Computed values

27R-SiC, (0001) in-plane biaxial strain of +1.2%; DFT-PBEsol; average volume per atom 10.6 Å³ per atom; vs experiment: unstrained SiC (27-layer polytype, R3m): volume 10.34 Å³/atom (diffraction)
rhombohedral Sb [R-3m], at 1 GPa; DFT-PBEsol (remark: doubtful); mean density of states in a window of roughly ±0.2 eV centred on E_F 0.084 states/eV per atom
PdCo₆ [C2/m]; WC; magnetic moment 1.48 μB per atom
TaSiC2 [P3m1], P3m1 order with 38% unlike pairs; RPBE (remark: doubtful: it includes the strain energy of another functional's geometry); E_form 0.02 eV per atom
Fe6PdNi [P4/mmm]; PET-OMat-S (machine-learned potential); average volume per atom 12.2 Å³ per atom
Mo₄CP₂ [P6̄2m]; BLYP; mean density of states in a window of roughly ±0.4 eV centred on E_F 0.633 states/eV per atom
SnHfCd₄O₈ [P2/m]; MACE-MPA-0 (machine-learned potential); Voigt–Reuss–Hill shear modulus 43.48 GPa; E_VRH 117.5 GPa; Poisson's ratio (Hill) 0.351; polycrystalline P-wave velocity 4.931 km/s; transverse acoustic velocity v_T in polycrystalline form 2.360 km/s; Θ_D (elastic) 333.5 K
ordered In₀.₇₅Ga₀.₂₅N [P3m1], (101̄0) in-plane biaxial strain of +3.6%; vdW-DF-cx; average volume per atom 15.5 Å³ per atom
spinel Y₂CdSe₄, +0.75% [110]/[001] shear strain; GLLB-SC; conduction-band effective mass 0.20 mₑ
ordered Sr₀.₅Ca₀.₅SnO₃ [P4/mmm]; DFT-PBE; Voigt–Reuss–Hill shear modulus 83.63 GPa; E_VRH 210.7 GPa; elastic stiffness c11 283.8 GPa; elastic stiffness c12 78.37 GPa; elastic stiffness c13 76.15 GPa
PSe [P3̄m1]; PET-OMat-S+D3(BJ) (machine-learned potential); E_form 0.06 eV per atom
AlB₃N₄ [R3m], 1.5 GPa; LAK; m_h* (harmonic average over directions) 0.852 mₑ
TaAgO₃ [R3̄c]; DFT-PBEsol; ρ 9.343 g/cm³; ⟨d_NN⟩ 2.066 Å; lattice parameter along the a axis 5.478 Å; unit-cell parameter c 13.82 Å; average Ag-site bond length (6 nearest neighbors) 2.590 Å; vs experiment: TaAgO3 (perovskite type): density 9.244 g/cm³ (X-ray cell volume)
Zn₆S₅Se [P3m1]; Stillinger-Weber (force field); average volume per atom 20.3 Å³ per atom
Re₃Al [Fm3̄m]; PET-MAD-S 1.6 (machine-learned potential); bulk elastic modulus 285 GPa
CsPbI2Br perovskite [P4/mmm]; SCAN (remark: doubtful: it includes the strain energy of another functional's geometry); total-energy difference E − E_Pmmm -17.25 meV per atom